Calculated properties

orthorhombic perovskite ScYO₃; r2SCAN; atomic volume: 12.2 Å³ per atom
Cu2Al (space group Cmcm); r2SCAN; atomic volume: 12.3 Å³ per atom
Zn₃Cs₂S₄ (space group Ibam, no. 72); r2SCAN; atomic volume: 25.7 Å³ per atom
NiY (space group Pm3̄m, no. 221); r2SCAN; atomic volume: 19.1 Å³ per atom; vs measured: NiY (Pnma): volume = 20.34 Å³/atom (diffraction)
LaRu3Si2 (space group P6/mmm); PBE; atomic volume: 16.9 Å³ per atom; vs measured: LaRu3Si2 (P63/m): volume = 16.55 Å³/atom (diffraction)
BaSe2 (space group C2/c); r²SCAN+rVV10; atomic volume: 33.0 Å³ per atom; vs measured: volume = 33.10 Å³/atom (diffraction)
L12 Pt₃Ni (space group Pm3̄m, no. 221); PBE; atomic volume: 14.6 Å³ per atom
Al₂ZnO₄ spinel; r²SCAN+rVV10; atomic volume: 9.4 Å³ per atom; vs measured: volume = 9.44 Å³/atom (diffraction)
InNiAsO₆ (space group P4₂nm, no. 102); r²SCAN+rVV10; atomic volume: 10.1 Å³ per atom
Al₂CuTe₃Cl (space group Cm, no. 8); HSE06+D3; atomic volume: 28.1 Å³ per atom
L21 TiFe₂Sb; r2SCAN; atomic volume: 13.9 Å³ per atom
CuCeAs₂ (space group P4/nmm, no. 129); r2SCAN; atomic volume: 19.9 Å³ per atom
AcYS₂ (space group R3̄m, no. 166); r2SCAN; atomic volume: 24.6 Å³ per atom
CeNiGa2 (space group Cmcm); r2SCAN; atomic volume: 18.6 Å³ per atom
TlBiO₈N₂ (space group P222₁, no. 17); r²SCAN+rVV10; atomic volume: 11.8 Å³ per atom
PtMg₂O₄ (space group Imma, no. 74); r2SCAN; atomic volume: 11.1 Å³ per atom